Calculated properties

HSE06+D3(BJ) predicts that PtN2O2 (space group R-3m) ([1-100] axis strained uniaxially by +1.2%) has an absorption edge at α = 10 μm⁻¹ of 3.854 eV, a reflectance at 589 nm of 14.68 %, a refractive index n (λ = 589 nm) of 2.242, an optical extinction coefficient at a wavelength of 589 nm of 0.000, a refractive index n (λ = 193 nm) of 1.644 and an optical extinction coefficient at a wavelength of 193 nm of 1.504.

SevenNet-0 (machine-learned potential) gives BaNiSe2O8 (space group R-3) a bulk modulus B0 of 47 GPa.

GW (G₀W₀@PBEsol) gives In5Ga3Se7S (space group P3m1) ((0001) biaxial strain, ε = +1.6%) (remark: doubtful: a single step from semilocal orbitals may not be sound here) a calculated bandgap energy of 0.90 eV.

DFT-PBEsol gives YGa3 (space group Pm-3m) ((001) biaxial strain, ε = -2%) a density of states N(E) averaged over approximately EF ± 0.2 eV of 0.408 states/eV per atom, a mean Fermi velocity ⟨vF⟩ of 7.343 10⁵ m/s, a strain-induced change in total energy of 9.115 meV per atom and an avg. in-plane stress (+ = tension) of -3.692 GPa.

DFT-HSE06 predicts that PbMnWO6 (space group P312) (spins up-down-up-down) has a calculated bandgap energy of 2.07 eV.

DFT-r2SCAN predicts that Au6Ag5 (space group Immm) has an average volume per atom of 18.4 A^3/atom.

DFT-HSE06 predicts that Hf2ZrGeO8 (space group Cmmm) (remark: doubtful: it includes the strain energy of another functional's geometry) has an E_form of -3.14 eV/atom.

DFT-HSE06 gives Ta4Co7Ag (space group R-3m) (-3% uniaxial strain along [1-100]) a magnetization M of 1.32 μ_B/atom.

DFT-HSE06 predicts that Zr6Co4AgAu (space group I4/mmm) (+1% uniaxial strain along [001]) has a calculated bandgap energy of 0.00 eV.

MVS predicts that SrCaS2O8 (space group R-3) ([0001] axis strained uniaxially by +1.6%) has a direction-averaged hole mass mh (harmonic mean) of 2.768 mₑ.

SevenNet-0 (machine-learned potential) gives CuCr2S4 (copper thiochromite) (space group I41/amd) ((001) biaxial strain, ε = -2%) a strain-induced change in total energy of 5.648 meV per atom and an avg. in-plane stress (+ = tension) of -2.702 GPa.

MACE-MPA-0 (machine-learned potential) predicts that NbWMn2 (space group Pm-3m) has a transverse wave speed cT in a polycrystalline solid of 2.653 km s⁻¹ and a θD from the mean sound velocity of 369.5 K.

ωB97X predicts that RbKN6 (space group I422) has a calculated bandgap energy of 10.18 eV.

r2SCAN+rVV10 predicts that Sc2Mn4SiGeC2 (space group Amm2) has a magnetization M of 0.68 μ_B/atom.

DFT-r2SCAN gives MgZn7S8 (space group I-42m) an E_form of -1.06 eV/atom.

PET-OMat-S (machine-learned potential) gives NiAg2Cu5 (space group Pmmm) a lowest zone-center optical phonon frequency (negative if imaginary) of 67.56 cm⁻¹.

DFT-PBEsol gives HfZrMo4O16 (space group C2/m) ([100] axis strained uniaxially by +2%) a longest Zr bond length in the first coordination shell of 2.087 Å.

DFT-PBEsol gives Y2AlBN4 (space group P-6m2) (with the lattice vectors of In2AlBN4) a density of states N(E) averaged over approximately EF ± 0.2 eV of 0.481 states/eV per atom.

DFT-r2SCAN predicts that VPt3 (space group Pm-3m) (ε_biax = +3% in the (001) plane, all other strains zero) has a calculated bandgap energy of 0.00 eV.

DFT-PBEsol gives Sr2CaPBi (space group P4/mmm) a calculated bandgap energy of 0.00 eV.

DFT-r2SCAN predicts that TiTa2NiSi4 (space group Pmm2) (under 3 GPa) (remark: doubtful: it relaxed to a cell whose proportions differ from the given one's by over 8%) has an average volume per atom of 14.2 A^3/atom.

DFT-PBEsol predicts that Fe5CoNi2 (space group I4/mmm) (-1% biaxial strain in the (001) plane) has a density of states N(E) averaged over approximately EF ± 0.2 eV of 0.858 states/eV per atom, a spin polarization around the Fermi energy of -29.52 %, a largest atomic spin magnetic moment of 2.555 μ_B and an avg. in-plane stress (+ = tension) of -3.074 GPa.

DFT-PBEsol gives Mo5Ag2 (space group C2/m) an average volume per atom of 15.7 A^3/atom.

GAM gives BaSrZrTaO6 (space group I-4m2) a density of states N(E) averaged over approximately EF ± 0.4 eV of 0.207 states/eV per atom.

AM05 predicts that MnRhAs (space group P-62m) (spins parallel) has a density of states N(E) averaged over approximately EF ± 0.2 eV of 0.488 states/eV per atom, a spin polarization around the Fermi energy of -68.77 % and a largest atomic spin magnetic moment of 3.220 μ_B. Experiment gives MnRhAs (P-62m) an ordered moment of 3.55 μB (for Mn, roughly, at 6 K, by neutron diffraction).

DFT-PBEsol gives AgTi4 (space group R-3m) (on the lattice of AgAl4) a density of states N(E) averaged over approximately EF ± 0.2 eV of 1.271 states/eV per atom.

r2SCAN+D3(BJ) gives C2H5F6N2Bi (space group P21/c) an average electron effective mass of 2.00 mₑ.

PET-OMat-S (machine-learned potential) gives YbAu2 (space group Fd-3m) a longitudinal wave velocity of the polycrystalline aggregate of 2.937 km s⁻¹, a transverse wave speed cT in a polycrystalline solid of 1.024 km s⁻¹ and a θD from the mean sound velocity of 126.3 K.

r2SCAN+D3(BJ) gives TiSOCl6 (space group P-1) a calculated Eg (direct) of 2.777 eV.

MACE-MPA-0 (machine-learned potential) gives Co2Pt2PdNi (space group P4mm) ((001) biaxial strain, ε = +1.5%) a strain-induced change in total energy of 4.106 meV per atom and an avg. in-plane stress (+ = tension) of 3.222 GPa.

r2SCAN+D3(BJ) predicts that C5H5BrClN (space group Pca21) has a longest H bond length in the first coordination shell of 1.083 Å.

BEEF-vdW predicts that FePtNi4 (space group C2/m) ([001], [010] shear strain component = +5.4%) has a magnetization M of 0.94 μ_B/atom.